| compound | space group | system | method | remark | result | lab value |
|---|---|---|---|---|---|---|
| Ag | Fm-3m | - | PBEsol | - | elastic constant C44 53.89 GPa; Poisson's ratio (Hill average) 0.365; longitudinal speed of sound in a polycrystal 3.942 km/s; transverse speed of sound in a polycrystal 1.816 km/s; elastic Debye temperature 238.3 K | C44 = 45.4 GPa (fcc, single crystal, 298 K, adiabatic), Poisson's ratio = 0.367 (fcc), longitudinal speed of sound = 3.6 km/s (approximate), transverse speed of sound = 1600 m/s, or 1.6 km/s, Debye temperature = 215 K (fcc) |
| Ru2 Si2 Y1 | I4/mmm | lattice parameters set to LaRu2Si2 values | LDA | - | density of states within about 0.2 eV of the Fermi level 0.514 states/eV per atom | - |
| face-centered cubic Pt | - | pressurized to 6 GPa | PBE | - | density of states within about 0.2 eV of the Fermi level 1.833 states/eV per atom; mean Fermi velocity 4.224 10⁵ m/s; Drude plasma energy (mean over directions) 8.729 eV; resistivity times mean free path, ρλ (mean over directions) 3.516 10⁻¹⁶ Ω m² | Pt (fcc, Fm-3m) at ambient pressure: plasma energy = 5.15 eV (optical) |
| Al1 Ga1 P2 | P-4m2 | +1.2% biaxial strain parallel to (110) | PBE | - | mean electron effective mass 0.36 electron masses | - |
| zinc-blende MgTe | - | - | PBE+D3(BJ) | - | volume 32.9 Å³ per atom | MgTe (P63mc): volume = 33.00 Å³/atom (diffraction) |
| Sn2GeSi | P-4m2 | +3% uniaxial strain along [001] | PBEsol | doubtful | uniaxial stress, positive in tension 2.020 GPa | - |
| tetragonal LaC2 | - | - | PBE | - | formation energy -0.25 eV per atom | formation enthalpy = -17 kcal/mol (298 K) |
| half-Heusler LiCdN | - | - | LDA | - | shear modulus (Hill average) 32.32 GPa; Young's modulus (Hill average) 88.24 GPa; elastic constant C11 215.5 GPa; elastic constant C12 55.61 GPa; elastic constant C44 15.75 GPa; Poisson's ratio (Hill average) 0.365 | - |
| cubic InP | F-43m | - | PBEsol | - | computed band gap 0.56 eV | band gap = 1.35 eV (sphalerite, at Γ) |
| antiperovskite Ti3InN | - | - | PET-OMAD-S (machine-learned potential) | without LO-TO splitting | highest zone-center phonon frequency 609 cm⁻¹ | - |
| Ge1 Sb1 Ti1 | P4/nmm | - | PBE+SOC | - | density of states within about 0.2 eV of the Fermi level 0.434 states/eV per atom | - |
| LaNi2Si2 | I4/mmm | - | PBEsol | - | bulk modulus 132 GPa | - |
| I1 Li1 | Fm-3m | - | HSE06@PBE | - | computed band gap 5.27 eV | band gap = 5.9 eV |
| chalcopyrite AgInS2 | I-42d | - | PET-OMAD-S (machine-learned potential) | - | elastic constant C44 22.24 GPa; Poisson's ratio (Hill average) 0.384; longitudinal speed of sound in a polycrystal 4.032 km/s; transverse speed of sound in a polycrystal 1.752 km/s; elastic Debye temperature 204.6 K | Debye temperature = 201 K (chalcopyrite) |
| Ni1 Pd1 Sn2 | P-3m1 | - | PBEsol | - | resistivity at 300 K 8.2 μΩ cm | - |
| In1 Rb1 Se2 | R-3m | - | LDA | doubtful: it includes the strain energy of another functional's geometry | formation energy -0.85 eV per atom | - |
| rock-salt SrSe | Fm-3m | at 8 GPa | PBEsol | - | volume 26.0 Å³ per atom | SrSe (Fm-3m) at ambient pressure: volume = 30.23 Å³/atom (diffraction) |
| Ge1 Si1 | Pmma | -1.5% biaxial strain parallel to (001) | HSE06 | - | computed band gap 0.77 eV | Si0.5Ge0.5 (alloy, amorphous): optical gap = 1.45 eV (film, hydrogenated a-Si,Ge:H, about 50 at.% Ge, glow discharge, Tauc plot) |
| ZrPtGe | F-43m | -2% biaxial strain in the (111) plane | PBE0@PBE | - | computed band gap 1.99 eV | - |
| Si1 Sn1 | P6_3mc | biaxially strained by +2.25% in the (0001) plane, cell otherwise fixed | PBE0 | - | computed band gap 1.16 eV | - |
| Ca1 Ga1 H1 Sn1 | P3m1 | - | PBEsol | - | volume 19.6 Å³ per atom | volume = 20.68 Å³/atom (diffraction) |
| rock-salt ZnO | - | - | GW (G₀W₀@PBE) | - | computed band gap 2.16 eV | ZnO (hexagonal, P63mc): band gap = 3.3 eV |
| Al1 N2 Sc1 | P4/mmm | +2.4% uniaxial deformation along [110] | PBEsol | - | Poisson's ratio (Hill average) 0.184; longitudinal speed of sound in a polycrystal 10.35 km/s; transverse speed of sound in a polycrystal 6.435 km/s; elastic Debye temperature 978.5 K | - |
| B19 TiPt | Pmma | - | PBEsol | - | lowest optical phonon at the zone centre (negative if imaginary) 71.08 cm⁻¹ | - |